DFT results

Crystal  Space group  Method  Remark  Result  experiment
vanadyl molybdate (VMoO$_5$)  No. 12  r2SCAN+U  the magnetic order is undecided  site magnetic moment (max.) 0.34 μ_B; spontaneous magnetization 0.13 T; energetic preference for ferromagnetism over the lowest-lying alternative ordering 0.0 meV per magnetic atom  VMoO5 (P4/n): ordered moment 0.41 μB (for V, 2 K, neutron powder diffraction)
Mn$_5$GeB$_2$  No. 140  r2SCAN  -  G-modulus 111 GPa; Young's modulus (Y) 257 GPa  -
Hf$_3$TiPoTe  No. 99  LDA  -  ρ 11.17 g/cc; energy relative to competing phases 46 meV atom⁻¹; density of states at the Fermi energy 0.74 per eV per atom  -
half-Heusler YPdSb  F-43m  r2SCAN  -  E$_f$ -1.24 eV per atom  -
nickel platinum silicide NiPtSi  No. 189  r2SCAN  -  mean atomic volume 12.6 Å³/atom  -
D022 TaAl3  I4/mmm  r2SCAN  -  G-modulus 115 GPa; Young's modulus (Y) 272 GPa  -
PdIn  C2/m  r2SCAN  -  G-modulus 44 GPa; Young's modulus (Y) 117 GPa  -
intermetallic MgIn$_2$(001) surface  No. 139  r2SCAN+rVV10  -  E$_{surf}$ 0.69 J/m²  -